Calculated properties

SCAN run on manganese(II) selenide [No. 119], biaxial ε_∥ = -2%, (110) plane finished: maximum local spin moment = 4.161 μ_B
DFT (PBE) run on Ga2 Ni1 Ta1 [No. 139], cell parameters taken from TaNiAl2 finished: electronic density of states near the Fermi level (within about 0.2 eV) = 1.136 states/eV per atom, average Fermi velocity = 2.327 10⁵ m/s, maximum local spin moment = 0.000 μ_B
DFT (PBE) run on ordered CsNiCl1.5I1.5 [No. 8], uniaxially strained by -1% along [001] finished: a-axis lattice constant = 13.70 Å, unit-cell parameter b = 8.040 Å, cell parameter along the c axis = 6.349 Å, density = 4.144 g/cc, mean NN distance = 2.775 Å, distance from iodine to the closest atom in its first coordination shell = 2.750 Å
DFT (PBE) run on simple cubic elemental tin, relaxed from Pm-3m finished: V/N = 29.5 A^3/atom; vs experiment: Sn (I41/amd): volume 27.06 Å³/atom (298 K, diffraction)
DFT (PBEsol) run on Al3 Lu1 O6 [No. 146] finished: density = 6.118 g/cc, mean NN distance = 1.902 Å, a-axis lattice constant = 5.001 Å, cell parameter along the c axis = 13.23 Å, average of the 6 shortest interatomic distances from the Lu site = 2.232 Å
DFT (PBEsol) run on Au1 Cd4 Rh1 [No. 97] finished: V/N = 19.5 A^3/atom
SevenNet-0 (machine-learned potential) run on Ge1 O7 Sc2 Si1 [No. 8] (remark: without LO-TO splitting) finished: highest phonon wavenumber at q = 0 (without LO–TO splitting) = 1040 1/cm
DFT (PBE) run on AIS [No. 122], cell parameters taken from AgInSe2 finished: calculated energy gap = 0.23 eV; vs experiment: unstrained AgInS2 (tetragonal chalcopyrite, I-42d): band gap 1.87 eV
RPBE+D3 run on ordered MgSn0.5Ge0.5O3 [No. 146] finished: calculated energy gap = 3.08 eV
DFT (PBEsol) run on ordered In0.5Al0.5N [No. 122] finished: V/N = 12.7 A^3/atom
DFT (PBEsol) run on ordered Sc0.5In0.5N [No. 166] finished: calculated energy gap = 0.95 eV
SevenNet-l3i5 (machine-learned potential) run on ordered Mg2Zr0.5Hf0.5O4 [No. 12] finished: V/N = 12.1 A^3/atom
DFT-LDA run on B1 Be2 Cl2 K1 O3 [No. 155] finished: hole effective mass m_h* harmonically averaged over directions = 1.964 mₑ
DFT (PBE) run on 2H-carborundum [No. 186] finished: longitudinal acoustic velocity (polycrystalline average) = 12.03 km s⁻¹, speed of sound (shear waves, polycrystal) = 7.622 km s⁻¹, elastic Debye temperature θ_D = 1140 K; vs experiment: SiC (3C, F-43m): Debye temperature 1200 K (quoted as acoustic-phonon Debye temperature, approximate); SiC (phase not stated): longitudinal speed of sound 13.06 km/s, transverse speed of sound 7.5 km/s (ceramic, 298 K, hot-pressed)
DFT (r2SCAN) run on Ti2MoAlC2 [P63mc] finished: electronic density of states near the Fermi level (within about 0.4 eV) = 0.336 states/eV per atom
DFT (r2SCAN) run on C3 Nb1 Ta1 Ti1 [No. 156], cell parameters taken from VTaNbC3 finished: electronic density of states near the Fermi level (within about 0.2 eV) = 0.300 states/eV per atom